Simulation summary

When the V-Rh compound V$_8$Rh [I4/mmm] (-1.2% uniaxial strain along [001]) is calculated with hybrid DFT (HSE06), the mean atomic volume is 12.9 A^3/atom.
When the Ni-Au-In compound NiAu$_2$In$_4$ [R-3m] is calculated with hybrid DFT (HSE06), the mean atomic volume is 21.5 A^3/atom.
In the lab, TiO2 (Pnma) at ambient pressure shows a volume of 11.43 Å³/atom (diffraction). We ran rigid-ion Morse (force field) on ramsdellite titania (at 10 GPa) and found that its mean atomic volume is 10.6 A^3/atom.
We ran DFT (r2SCAN) on the rubidium cadmium bismuth iodide RbCdBiI$_6$ [P312] (at 4.5 GPa) and found that its mean atomic volume is 38.5 A^3/atom.
We ran MACE-MPA-0 (machine-learned potential) on the Lu-Zr-Zn compound LuZrZn$_6$ [P-6m2] and found that its mean atomic volume is 17.2 A^3/atom.
When the scandium indium tungsten nitride ScInW$_2$N$_6$ [Pm] (-2% biaxial strain in the (100) plane) is calculated with DFT (r2SCAN), the mean atomic volume is 13.9 A^3/atom.
As measured, GeSe (Pnma) has a volume of 22.57 Å³/atom (diffraction). When germanium monoselenide (GeSe) [Cmcm] is calculated with DFT (LDA), the mean atomic volume is 24.8 A^3/atom.
When the Zn-Ga compound Zn$_3$Ga [P-1] is calculated with PET-OMat-S (machine-learned potential), the mean atomic volume is 16.3 A^3/atom.
Experimentally, unstrained WIr (Pmma) has a volume of 14.78 Å³/atom (diffraction). When B19 WIr [Pmma] (-0.8% biaxial strain in the (001) plane) is calculated with DFT (LDA), the mean atomic volume is 14.4 A^3/atom.
When the cadmium zinc telluride Cd$_3$ZnTe$_4$ [R3m] is calculated with DFT-PBEsol, the mean atomic volume is 32.6 A^3/atom.
We ran MS-B86bl on MgHg$_5$S$_2$Te$_4$ [P3m1] (at 6 GPa) and found that its mean atomic volume is 28.7 A^3/atom.
When Hf4O2AsTe [P-6m2] is calculated with hybrid DFT (HSE06), the mean atomic volume is 16.4 A^3/atom.
We ran hybrid DFT (HSE06) on SnGe$_8$Pb$_3$ [Pmm2] (at 1 GPa) and found that its mean atomic volume is 27.7 A^3/atom.
When Co2NiAl3 [P4/mmm] is calculated with DFT (LDA), the mean atomic volume is 11.1 A^3/atom.
We ran HISS on La$_6$As$_2$SbBi$_3$ [C2/m] and found that its mean atomic volume is 33.9 A^3/atom.
When the potassium sodium telluride KNa$_3$Te$_2$ [P-4m2] is calculated with DFT-PBEsol, the mean atomic volume is 35.0 A^3/atom.
We ran DFT (r2SCAN) on Zr4SiGe [I422] and found that its mean atomic volume is 19.7 A^3/atom.
We ran DFT-PBEsol on Al$_2$B$_3$N$_5$ [R3m] and found that its mean atomic volume is 7.7 A^3/atom.
We ran vdW-DF-cx on the Sr-La-Ag-Ga compound SrLaAg$_2$Ga$_2$ [P-3m1] and found that its mean atomic volume is 24.4 A^3/atom.
We ran PET-OMat-S (machine-learned potential) on the Hf-Cr-Pt compound Hf$_2$Cr$_3$Pt [R-3m] and found that its mean atomic volume is 15.4 A^3/atom.
When the Sc-Al-In compound Sc$_2$AlIn [Fm-3m] is calculated with hybrid DFT (HSE06), the mean atomic volume is 20.8 A^3/atom.
When Cs$_2$KZrOCl$_5$ [I4mm] is calculated with hybrid DFT (HSE06), the mean atomic volume is 31.7 A^3/atom.
When the Ti-Cd-Ag compound Ti$_4$CdAg [P4/mmm] is calculated with DFT-PBEsol, the mean atomic volume is 17.1 A^3/atom.
When unstrained LaNbO4 (C2/c) is measured, the volume is 13.95 Å³/atom (diffraction). We ran DFT (r2SCAN) on fergusonite lanthanum niobate [C2/c] (-2.4% biaxial strain in the (001) plane) and found that its mean atomic volume is 13.6 A^3/atom.
We ran DFT (r2SCAN) on the Cr-Mo-Ru compound Cr$_2$MoRu [R-3m] and found that its mean atomic volume is 13.1 A^3/atom.
We ran Stillinger-Weber (force field) on Cd2Zn3S2Se3 [Imm2] (+1.5% biaxial strain in the (001) plane) and found that its mean atomic volume is 23.8 A^3/atom.
When Cd$_4$SSe$_3$ [R-3m] is calculated with rev-vdW-DF2, the mean atomic volume is 22.8 A^3/atom.
When Pb$_2$SnSTe$_2$ [P3m1] (-1.6% biaxial strain in the (0001) plane) is calculated with DFT (r2SCAN), the mean atomic volume is 30.6 A^3/atom.
We ran optB86b-vdW on IrPt [P4/mmm] and found that its mean atomic volume is 14.9 A^3/atom.
As measured, TaAl3 (I4/mmm) has a volume of 15.75 Å³/atom (293 K, diffraction). We ran hybrid DFT (HSE06) on D022 tantalum trialuminide [I4/mmm] and found that its mean atomic volume is 15.7 A^3/atom.
We ran DFT (r2SCAN) on the silver zinc lead sulfide Ag$_2$ZnPbS$_4$ [I-4] and found that its mean atomic volume is 23.7 A^3/atom.
When the lithium indium gallium selenide Li$_2$InGaSe$_4$ [I-4] (at 4.5 GPa) is calculated with B3LYP, the mean atomic volume is 23.3 A^3/atom.